{"compound": "NiCo₂Mo", "space_group": "Pmm2, orthorhombic", "method": "PET-OMat-S (machine-learned potential)", "lowest zone-centre optic mode frequency (negative when imaginary) [cm^-1]": 116.9}
{"compound": "SnSSe", "space_group": "Cm, monoclinic", "system": "biaxial ε∥ = +2%, (001) plane", "method": "PBE+D3(BJ)", "ΔE vs. the undeformed cell [meV per atom]": 3.976, "average in-plane stress (tensile positive) [GPa]": 1.296}
{"compound": "InPtY", "space_group": "P-62m, hexagonal", "method": "DFT (PBEsol)", "volume [Å³/atom]": 21.0}
{"compound": "spinel Cr₂ZnSe₄", "system": "ε_[111] = -0.8%, uniaxial", "method": "DFT (PBE)", "net magnetic moment μ [μ_B/atom]": 0.86, "measured": "unstrained Cr2ZnSe4 (spinel, Fd-3m): saturation moment per atom = 0.8571 μB (2 K, magnetisation)"}
{"compound": "ordered SrHf₀.₅Zr₀.₅O₃", "space_group": "I4/m, tetragonal", "method": "vdW-DF", "ΔEf [eV atom⁻¹]": -3.65}
{"compound": "Fe₃LaBa₂O₉", "space_group": "P-3m1, trigonal", "system": "external pressure of 10 GPa", "method": "DFT (PBE)", "net magnetic moment μ [μ_B/atom]": 0.65}
{"compound": "ordered Zr₀.₅Ti₀.₅WSi₂", "space_group": "Pm, monoclinic", "system": "biaxial ε∥ = +0.75%, (001) plane", "method": "DFT (PBEsol)", "electronic density of states near the Fermi level (within about 0.2 eV) [states/eV per atom]": 0.657}
{"compound": "HfO₂", "space_group": "P4₂/mnm, tetragonal", "system": "in the TiO₂ lattice", "method": "DFT (PBE)", "directionally averaged hole effective mass (harmonic mean) [m_e]": 1.735}
{"compound": "Sn4S2SeTe", "space_group": "C2/m", "system": "+1% biaxial strain in the (100) plane", "method": "optB88-vdW", "volume [Å³/atom]": 27.8}
{"compound": "FeCo", "space_group": "Fd-3m, cubic", "method": "WC", "remark": "doubtful: it includes the strain energy of another functional's geometry", "energy difference ΔE with respect to the R-3m ordered configuration [meV per atom]": 6.060}
{"compound": "HfZrCN", "space_group": "R3m", "system": "+2% biaxial strain in the (0001) plane, other dimensions held", "method": "PET-OMAD-S (machine-learned potential)", "ΔE vs. the undeformed cell [meV per atom]": 16.16, "average in-plane stress (tensile positive) [GPa]": 10.34}
{"compound": "HfCr3N4", "space_group": "Pm-3m", "method": "DFT (PBE)", "remark": "not the ground state", "electronic density of states near the Fermi level (within about 0.2 eV) [states/eV per atom]": 0.366, "spin polarization ratio near the Fermi energy [%]": 34.98, "maximum atom-resolved spin moment [μB]": 2.528}
{"compound": "NbTaN", "space_group": "Cm, monoclinic", "system": "biaxial ε∥ = +4.5%, (001) plane", "method": "LAK", "electronic density of states near the Fermi level (within about 0.2 eV) [states/eV per atom]": 0.361}
{"compound": "HfPbO₃", "space_group": "P4mm, tetragonal", "method": "DFT (PBE)", "computed lowest direct band-gap energy E_dir [eV]": 2.604, "measured": "HfPbO3 (perovskite, Pbam): band gap = 3.4 eV (optical measurement)"}
{"compound": "Al₆Re", "space_group": "Cmcm, orthorhombic", "system": "ε_[100] = +0.8%, uniaxial", "method": "TPSS", "computed energy gap [eV]": 0.00, "measured": "unstrained Al6Re (Cmcm): band gap = 0 eV (a metal, no gap)"}
{"compound": "Ag₂H₂PCl", "space_group": "Amm2, orthorhombic", "system": "external pressure of 6 GPa", "method": "DFT (LDA)", "electronic density of states near the Fermi level (within about 0.2 eV) [states/eV per atom]": 0.067}